Task: estimate the DFT-PBEsol result for NaAgIBr (R3m, no. 160) (remark: without LO-TO splitting).
Answer: maximum zone-center phonon frequency (no LO-TO splitting) 146 cm-1

Task: estimate the DFT-PBE result for La$_{2}$FeAlO$_{6}$ (P4/mmm, no. 123) (remark: without LO-TO splitting).
Answer: maximum zone-center phonon frequency (no LO-TO splitting) 628 cm-1

Task: estimate the DFT-r2SCAN result for LaIr3Ge2 (P6/mmm) (remark: without LO-TO splitting).
Answer: maximum zone-center phonon frequency (no LO-TO splitting) 267 cm-1

Task: estimate the DFT-PBEsol result for Ti$_{2}$InC MAX phase (pressure: 3 GPa) (remark: without LO-TO splitting).
Answer: maximum zone-center phonon frequency (no LO-TO splitting) 664 cm-1

Q: What does DFT-PBEsol give for Mg2HgZnTe4 (Cm) (remark: without LO-TO splitting)?
A: The maximum zone-center phonon frequency (no LO-TO splitting) is 265 cm-1.

Task: estimate the DFT-PBEsol result for MnAl$_{3}$ (Pm-3m, no. 221) (remark: without LO-TO splitting).
Answer: maximum zone-center phonon frequency (no LO-TO splitting) 385 cm-1

Task: estimate the SevenNet-0 (machine-learned potential) result for NaLaTiNbO$_{6}$ (F-43m, no. 216) (remark: without LO-TO splitting).
Answer: maximum zone-center phonon frequency (no LO-TO splitting) 755 cm-1

Task: estimate the SevenNet-l3i5 (machine-learned potential) result for PdFe (Pm-3m, no. 221) (remark: not the ground state; without LO-TO splitting).
Answer: maximum zone-center phonon frequency (no LO-TO splitting) 198 cm-1

Task: estimate the DFT-PBE result for CsKPtCl$_{3}$Br$_{3}$ (R3m, no. 160) (remark: without LO-TO splitting).
Answer: maximum zone-center phonon frequency (no LO-TO splitting) 302 cm-1

Task: estimate the EAM (force field) result for FeCo$_{2}$Ni (Cmmm, no. 65) (remark: without LO-TO splitting).
Answer: maximum zone-center phonon frequency (no LO-TO splitting) 314 cm-1

Q: What does MACE-MPA-0 (machine-learned potential) give for HgMoNSb (P3m1, no. 156) (remark: without LO-TO splitting)?
A: The maximum zone-center phonon frequency (no LO-TO splitting) is 941 cm-1.

Task: estimate the DFT-r2SCAN result for TaMo3C4 (Pm-3m) (remark: without LO-TO splitting).
Answer: maximum zone-center phonon frequency (no LO-TO splitting) 607 cm-1

Task: estimate the DFT (LDA) result for Pb$_{4}$HgS$_{5}$ (I-4m2, no. 119) (remark: without LO-TO splitting).
Answer: maximum zone-center phonon frequency (no LO-TO splitting) 260 cm-1

Q: What does MACE-MPA-0 (machine-learned potential) give for Co$_{2}$PdNi (Cmmm, no. 65) (remark: without LO-TO splitting)?
A: The maximum zone-center phonon frequency (no LO-TO splitting) is 259 cm-1.

Q: What does SevenNet-l3i5 (machine-learned potential) give for CuFeV2O7 (C2) (remark: without LO-TO splitting)?
A: The maximum zone-center phonon frequency (no LO-TO splitting) is 821 cm-1.

Task: estimate the DFT-PBEsol result for ordered ZnS$_{0.5}$Te$_{0.5}$ (P3m1, no. 156) (biaxially strained by -2.25% in the (11-20) plane) (remark: without LO-TO splitting).
Answer: maximum zone-center phonon frequency (no LO-TO splitting) 312 cm-1

Task: estimate the optB88-vdW result for TiMo$_{3}$Te$_{8}$ (P-6m2, no. 187) (remark: without LO-TO splitting).
Answer: maximum zone-center phonon frequency (no LO-TO splitting) 271 cm-1

Task: estimate the DFT-PBE result for YSc (P-6m2, no. 187) (biaxially strained by +1.2% in the (0001) plane) (remark: without LO-TO splitting).
Answer: maximum zone-center phonon frequency (no LO-TO splitting) 190 cm-1

Q: What does DFT (LDA) give for HfS$_{2}$ (P-3m1, no. 164) (in the HfSe$_{2}$ lattice) (remark: without LO-TO splitting)?
A: The maximum zone-center phonon frequency (no LO-TO splitting) is 311 cm-1.
As measured, unstrained HfS2 (P-3m1) has a highest zone-centre phonon of 336 cm⁻¹ (single crystal, Raman scattering).

Task: estimate the DFT (LDA) result for BiCuSeO (P4/nmm, no. 129) (remark: without LO-TO splitting).
Answer: maximum zone-center phonon frequency (no LO-TO splitting) 431 cm-1

Q: What does SevenNet-0 (machine-learned potential) give for Cu$_{2}$NF (P-4m2, no. 115) (remark: without LO-TO splitting)?
A: The maximum zone-center phonon frequency (no LO-TO splitting) is 559 cm-1.

Q: What does GFN1-xTB (tight binding) give for TiSi$_{3}$C$_{4}$ (P-4m2, no. 115) (remark: without LO-TO splitting)?
A: The maximum zone-center phonon frequency (no LO-TO splitting) is 767 cm-1.

Task: estimate the PET-OMAD-S (machine-learned potential) result for Sn3Ge (P-4m2) (-2.4% biaxial strain in the (001) plane, other dimensions held) (remark: without LO-TO splitting).
Answer: maximum zone-center phonon frequency (no LO-TO splitting) 224 cm-1

Q: What does DFT-PBEsol give for a two-dimensional structure of BO$_{2}$N (ε$_{yy}$ = +1%, other strain components zero, y in-plane and ⊥ shortest lattice vector) (remark: without LO-TO splitting)?
A: The maximum zone-center phonon frequency (no LO-TO splitting) is 1326 cm-1.

Q: What does DFT (LDA) give for wurtzite CdSe (P6$_{3}$mc, no. 186) (strained +1.5% in shear between [11-20] and [1-100]) (remark: without LO-TO splitting)?
A: The maximum zone-center phonon frequency (no LO-TO splitting) is 193 cm-1.

Task: estimate the DFT-PBEsol result for NiAs-type PtBi (P63/mmc) (remark: without LO-TO splitting).
Answer: maximum zone-center phonon frequency (no LO-TO splitting) 171 cm-1

Q: What does PBE+D3(BJ) give for SnO (Pmn21) (+1% uniaxial strain along [001], other dimensions held) (remark: without LO-TO splitting)?
A: The maximum zone-center phonon frequency (no LO-TO splitting) is 467 cm-1.

Task: estimate the DFT-PBEsol result for SiO2 (Fd-3m) (+1.2% uniaxial strain along [111]) (remark: without LO-TO splitting).
Answer: maximum zone-center phonon frequency (no LO-TO splitting) 1182 cm-1
In the lab, unstrained SiO2 (P42/mnm) shows a highest zone-centre phonon of 966.2 cm⁻¹ (Raman).

Q: What does PET-OMat-S (machine-learned potential) give for MoRuK2O6 (P4/mmm) (remark: without LO-TO splitting)?
A: The maximum zone-center phonon frequency (no LO-TO splitting) is 682 cm-1.

Task: estimate the PET-MAD-S 1.6+D3(BJ) (machine-learned potential) result for Sb$_{2}$SSeI$_{2}$ (P2$_{1}$/m, no. 11) (remark: without LO-TO splitting).
Answer: maximum zone-center phonon frequency (no LO-TO splitting) 316 cm-1

Q: What does MACE-MPA-0 (machine-learned potential) give for SnHfSi$_{2}$O$_{8}$ (Pmmm, no. 47) (remark: without LO-TO splitting)?
A: The maximum zone-center phonon frequency (no LO-TO splitting) is 899 cm-1.

Task: estimate the DFT-PBE result for rhombohedral BaTiO3 (R3m) (at 5 GPa) (remark: without LO-TO splitting).
Answer: maximum zone-center phonon frequency (no LO-TO splitting) 519 cm-1
As measured, BaTiO3 (R3m) at ambient pressure has a highest zone-centre phonon of 522 cm⁻¹ (single crystal, Raman scattering).